Calculations on wurtzite GaN with DFT-PBEsol (remark: without LO-TO splitting) yield a maximum zone-center phonon frequency (no LO-TO splitting) of 680 cm-1. In experiments on it, the highest zone-centre phonon is 692 cm⁻¹ (300 K, inelastic x-ray scattering).
Calculations on an ultrathin sheet of WTe$_{2}$ with DFT-r2SCAN (remark: without LO-TO splitting) yield a maximum zone-center phonon frequency (no LO-TO splitting) of 246 cm-1.
Calculations on Ge3Si in C2/m with PET-MAD-S 1.6 (machine-learned potential) (remark: without LO-TO splitting) yield a maximum zone-center phonon frequency (no LO-TO splitting) of 462 cm-1.
Calculations on ZrPdTe2S2 in P2/m with PET-OMat-S (machine-learned potential) (remark: without LO-TO splitting) yield a maximum zone-center phonon frequency (no LO-TO splitting) of 293 cm-1.